Formula & Symmetry & Case & measured & Theory & Calculated smallest direct gap [eV] \\
\hline
guanajuatite (bismuth(III) selenide) & - & (100) facet, thickness t = 17.5 Å & bulk Bi2Se3 (tetradymite type, R-3m): band gap = 0.28 eV & DFT-r2SCAN & 1.321 \\
Ga2TeSe & R3m & sheet, 2 layers & GaTe0.5Se0.5 (alloy, monoclinic, C2/m): band gap = 1.8 eV (nanostructure, photoluminescence) & HSE06@PBE & 1.638 \\